DFT results

- CoSn2 (cobalt distannide) (I4/mcm, tetragonal): r2SCAN (remark: without LO-TO splitting) highest zone-center phonon 226 cm-1
- K2ClBr (R-3m), +2.25% biaxial strain in the (0001) plane, other dimensions held: PBEsol (remark: without LO-TO splitting) highest zone-center phonon 140 cm-1
- PbFCl-type SrFBr, -3% uniaxial strain along [110], other dimensions held: PBE (remark: without LO-TO splitting) highest zone-center phonon 287 cm-1
- B1 indium(III) nitride: r2SCAN (remark: without LO-TO splitting) highest zone-center phonon 288 cm-1 [experiment: InN (F-43m): highest zone-centre phonon = 457 cm⁻¹ (film, Raman scattering)]
- ZnTa2O6 (zinc tantalate) (P4_2/mnm, tetragonal): SevenNet-l3i5 (machine-learned potential) (remark: without LO-TO splitting) highest zone-center phonon 850 cm-1
- NaTlI2 (P4/mmm, tetragonal), on the lattice of TlInI2: RPBE (remark: without LO-TO splitting) highest zone-center phonon 88 cm-1
- cubic SrTiO3 (Pm-3m): PET-MAD-S 1.6 (machine-learned potential) (remark: without LO-TO splitting) highest zone-center phonon 522 cm-1 [experiment: highest zone-centre phonon = 546.1 cm⁻¹ (cubic perovskite, single crystal, 300 K, FTIR reflectivity)]
- Ba3GeSe4 (Pm-3m, cubic), on the lattice of Ba3GeS4: PBEsol (remark: without LO-TO splitting) highest zone-center phonon 181 cm-1
- HfZrO4 (hafnium zirconate) (C2/m, monoclinic): SevenNet-0 (machine-learned potential) (remark: without LO-TO splitting) highest zone-center phonon 740 cm-1
- TiGeO4 (Cmmm, orthorhombic): PBEsol (remark: without LO-TO splitting) highest zone-center phonon 798 cm-1
- Hg3Zn3STe5 (P3m1): MACE-MPA-0+D3(BJ) (machine-learned potential) (remark: without LO-TO splitting) highest zone-center phonon 258 cm-1
- LiLaTi2O6 (P4/mmm): PBE (remark: without LO-TO splitting) highest zone-center phonon 771 cm-1
- MgCl2, sheet: PET-OMat-S+D3(BJ) (machine-learned potential) (remark: without LO-TO splitting) highest zone-center phonon 387 cm-1
- BiSnNi3 (P-6m2, hexagonal): LDA (remark: without LO-TO splitting) highest zone-center phonon 271 cm-1
- PbLi2Sn (Fm-3m), +3% shear strain between [110] and [001]: MACE-MPA-0 (machine-learned potential) (remark: without LO-TO splitting) highest zone-center phonon 264 cm-1
- Rh3Si2 (P-3m1, trigonal), -1% biaxial strain in the (0001) plane: MACE-MPA-0 (machine-learned potential) (remark: without LO-TO splitting) highest zone-center phonon 353 cm-1
- GeSiN2O (Cm, monoclinic): PBE (remark: without LO-TO splitting) highest zone-center phonon 957 cm-1
- K4CdAs2 (R-3m): PET-MAD-S 1.6+D3(BJ) (machine-learned potential) (remark: without LO-TO splitting) highest zone-center phonon 262 cm-1
- FeAs2 (iron diarsenide) (Pnnm, orthorhombic): r2SCAN (remark: without LO-TO splitting) highest zone-center phonon 338 cm-1
- NbHfSr2O6 (P4/mmm, tetragonal): SevenNet-l3i5 (machine-learned potential) (remark: without LO-TO splitting) highest zone-center phonon 748 cm-1
- Al2GaB2As5 (Imm2, orthorhombic), -1% uniaxial strain along [100]: r2SCAN (remark: without LO-TO splitting) highest zone-center phonon 618 cm-1
- MoSSe (P-6m2, hexagonal), -0.5% uniaxial strain along [0001]: GFN1-xTB (tight binding) (remark: doubtful: it relaxed to a cell whose proportions differ from the given one's by over 8%; without LO-TO splitting) highest zone-center phonon 390 cm-1 [experiment: MoSSe (Janus 2H-type monolayer, P3m1): highest zone-centre phonon = 444 cm⁻¹ (monolayer, 10 K, Raman)]
- Sb2Te3 (antimony tritelluride) (R-3m, rhombohedral), +1.5% uniaxial strain along [11-20]: PET-OMAD-S+D3(BJ) (machine-learned potential) (remark: without LO-TO splitting) highest zone-center phonon 161 cm-1 [experiment: unstrained Sb2Te3 (rhombohedral layered tetradymite type, R-3m): highest zone-centre phonon = 165.3 cm⁻¹ (single crystal, 300 K, Raman spectroscopy)]
- HgK2O2 (I4/mmm, tetragonal), +1% uniaxial strain along [110]: PBEsol (remark: without LO-TO splitting) highest zone-center phonon 616 cm-1